Computed values

We ran DFT-r2SCAN on Zn3Y4Li (I4/mmm, no. 139) and found that its E_form is -0.3 eV per atom.

When Cd6PdO8 (Fm-3m) is calculated with r²SCAN+rVV10, the E_form is -1.2 eV per atom.

We ran r²SCAN+rVV10 on vacancy-ordered double perovskite K2TiCl6 (Fm-3m) and found that its E_form is -2.2 eV per atom. In experiments on it, the formation enthalpy is -1747 kJ/mol.

When Ga2Cu2Sm (I4/mmm, no. 139) is calculated with DFT-r2SCAN, the E_form is -0.5 eV per atom.

When CaF2-type Al2Pt is calculated with r²SCANh, the E_form is -1.0 eV per atom. In the lab, Al2Pt (Fm-3m) shows a formation enthalpy of -252 kJ/mol (quoted from the de Boer and Pretorius compilations).

We ran DFT-PBEsol on In2IrSr (Cmcm, no. 63) and found that its E_form is -0.4 eV per atom.

We ran r²SCAN+rVV10 on NaHf3Te6 (C2/m) and found that its E_form is -1.0 eV per atom.

We ran DFT-r2SCAN on AlFe4Si3 (R3, no. 146) and found that its E_form is -0.3 eV per atom.